Simulation summary

Calculations on K2WO4 (I-42m) with r2SCAN (remark: without LO-TO splitting) yield a highest Γ-point phonon frequency of 937 cm⁻¹. Experiment gives K2WO4 (C2/m) a highest zone-centre phonon of 927 cm⁻¹ (powder, Raman spectroscopy).